Computed values

Within r²SCAN+rVV10, As3 Co2 Nb1 (C2/m) is found to have a density ρ of 8.02 g/cm3, an energy above the convex hull of competing phases of 154 meV per atom, an E_coh per atom of 4.59 eV per atom and a density of states at the Fermi energy of 0.52 per eV per atom. Within r2SCAN, the (100) facet of B20 manganese monosilicide (P2_13) is found to have an E_surf of 1.86 J/m². Co2 Ga1 Li1 (I4/mmm) was studied in r2SCAN (remark: the magnetic order is undecided), where its largest atom-resolved magnetic moment equals 1.44 μB, its Js equals 0.66 T and its spin polarization ratio at the Fermi energy (absolute value) equals 8 %. FeGaB (P-6m2) was studied in r2SCAN, where its theoretical band gap Eg equals 0.00 eV. Within r²SCAN+U, NiWO4 (nickel tungstate) (P2_12_12) is found to have a formation enthalpy of -1.84 eV per atom. Experimentally, NiWO4 (P2/c) has a formation enthalpy of -1128 kJ/mol, or -1.9482 eV/atom (298 K). Al1 O4 W1 (C2/m) was studied in GW (G0W0@r²SCAN), where its theoretical band gap Eg equals 2.68 eV. Within r2SCAN, B2 Mo3 (P4/mbm) is found to have a density ρ of 9.05 g/cm3, an E_coh per atom of 6.25 eV per atom and a density of states at the Fermi energy of 0.467 per eV per atom. In the lab, it shows a density of 9.07 g/cm³ (tetragonal, theoretical density from lattice). CuAs2O4 (P42/mbc) was studied in r²SCAN+U+rVV10, where its volume equals 14.4 Å³ per atom. When it is measured, the volume is 14.69 Å³/atom (diffraction). Within r2SCAN, the (103) surface of MnZn2 (I4/mmm) is found to have a work function φ of 4.44 eV. Within r2SCAN, In2 O5 Si1 (C2/c) is found to have a formation enthalpy of -2.29 eV per atom. Ag1 K1 N1 O4 Rb1 (Pca2_1) was studied in r2SCAN, where its volume equals 17.9 Å³ per atom. Within r2SCAN, V4CrRh (Cm) is found to have a formation enthalpy of -0.18 eV per atom.